First-principles data

When CuFeIn2O5 (copper iron indium oxide) in P-6m2, #187 is calculated with r2SCAN+U, the energy lowering from the trial's own spin structure to the most stable one found, whether collinear or non-collinear is 13.2 meV per magnetic atom, the energy lowering due to spin noncollinearity with the structure frozen is 17.4 meV per magnetic atom, the angle between moments on the nearest non-collinearly aligned neighbours is 120 °, the noncollinear stabilization energy relative to the most stable collinear configuration is 13.2 meV per magnetic atom, the energy gain of noncoplanar order over the lowest coplanar or collinear state is 0.0 meV per magnetic atom and the stabilisation of the most favourable collinear or non-collinear magnetic structure with respect to FM is 207 meV per magnetic atom.
When the (100) surface of Ti4MnGaAl2 in P4/mmm is calculated with r²SCAN, the surface energy per unit area is 1.94 J/m^2.
We ran r2SCAN+rVV10 on IrO2 in P-3m1 and found that its calculated electronic band gap is 0.00 eV. In experiments on IrO2 (rutile, P42/mnm), the band gap is 0 eV (metallic, no gap).
We ran r²SCAN on Al3C in P-3m1 and found that its V/N is 13.4 Å³/atom.
We ran r2SCAN+U on the (110) surface of HTB-FeF3 in Cmcm and found that its surface energy per unit area is 0.41 J/m^2.
We ran r²SCAN on potassium chlorate(V) in P3m1, #156 and found that its electronic contribution to the dielectric constant from r2SCAN is 2.21.
When InNbRuS5 (indium niobium ruthenium sulfide) in I41/amd, #141 is calculated with r2SCAN+rVV10, the ρ_calc is 4.88 g/cm³, the energy relative to competing phases is 103 meV/atom, the cohesive energy of the solid is 4.79 eV atom⁻¹ and the total DOS at the Fermi energy is 0.31 per eV per atom.
We ran r2SCAN+U+rVV10 on Ti2SnO4 (titanium tin oxide) in Pmma, #51 and found that its formation energy per atom is -2.79 eV atom⁻¹.
When Zn2PdIrS5 (zinc palladium iridium sulfide) in Pm, #6 is calculated with r2SCAN+rVV10, the ρ_calc is 5.92 g/cm³, the energy relative to competing phases is 128 meV/atom, the cohesive energy of the solid is 4.01 eV atom⁻¹ and the total DOS at the Fermi energy is 0.08 per eV per atom.
When MnFe8P (manganese iron phosphide) in P63/mmc, #194 is calculated with r²SCAN, the ρ_calc is 7.52 g/cm³, the energy relative to competing phases is 76 meV/atom, the cohesive energy of the solid is 4.48 eV atom⁻¹ and the total DOS at the Fermi energy is 0.51 per eV per atom.
We ran r2SCAN+rVV10 on chalcopyrite-type zinc tin antimonide and found that its calculated direct band gap is 0.21 eV. In the lab, it shows a band gap of 0.4 eV.
When Ba2BiNbO6 in Fm-3m is calculated with r²SCAN, the bulk modulus B is 138 GPa.